First-principles data

RhAgCu2 (Pmm2) was studied in mBEEF, where its formation enthalpy equals 0.2 eV atom⁻¹.

Within HSE06, delafossite AgInO2 (+1.2% [1-100] uniaxial strain) (remark: without LO-TO splitting) is found to have a highest optical phonon frequency at Γ of 614 cm^-1. As measured, unstrained AgInO2 (3-layer polytype, R-3m) has a highest zone-centre phonon of 614 cm⁻¹ (powder, Raman).

Within MS-B86bl, BaNiRhP2 (I-4m2) is found to have an average volume per atom of 19 Å^3/atom.

Within PBEsol, AgRhGeS4 (Imma) is found to have a direction-averaged hole mass mh (harmonic mean) of 0.602 mₑ, a Hill shear modulus of 39.73 GPa, a modulus of elasticity (Hill average) of 105.3 GPa, a ν (Hill average) of 0.325 and an isotropic aggregate VP of 5.362 km s⁻¹.

Hf3VC2Si2 (P3m1) was studied in HSE06 (remark: doubtful: it includes the strain energy of another functional's geometry), where its formation enthalpy equals -0.8 eV atom⁻¹.

AuAlSeTe (I2_12_12_1) was studied in PBEsol+D3, where its average volume per atom equals 26 Å^3/atom.

Within r2SCAN0, InGaS2 (Pmn2_1) (-2.4% [010] uniaxial strain) is found to have a calculated E_gap of 3.7 eV.

CsAcSeTe (R3m) (-1.6% [0001] uniaxial strain) was studied in HSE06, where its mean lateral strain ε_lat equals 0.410 %.

YNb2Ru3 (P4/mmm) was studied in r²SCAN, where its formation enthalpy equals -0.3 eV atom⁻¹.

Within HISS, Pb4Cd2SnTe7 (R3m) is found to have a calculated minimum direct energy gap of 1.045 eV.

Within PBEsol, calcite-type GaBO3 (R-3c) (remark: without LO-TO splitting) is found to have a highest optical phonon frequency at Γ of 1232 cm^-1.

Ti2Rh2Co3Ni (Fmmm) (+2.4% [001] uniaxial strain) was studied in rev-vdW-DF2, where its density of states within about 0.2 eV of the Fermi energy equals 1.174 states/eV per atom.

Within RPA@r2SCAN, ScRuNiAl (F-43m) is found to have a formation enthalpy of -0.6 eV atom⁻¹.

Li2MgSnSe2Te2 (C2) was studied in PBEsol (remark: doubtful), where its direction-averaged hole mass mh (harmonic mean) equals 0.562 mₑ.

Within r²SCAN, LaNi2B2C (I4/mmm) is found to have a density of states within about 0.2 eV of the Fermi energy of 0.361 states/eV per atom.

Within r²SCAN, Li2HgSnSeTe3 (Cm) (remark: without LO-TO splitting) is found to have a highest optical phonon frequency at Γ of 350 cm^-1.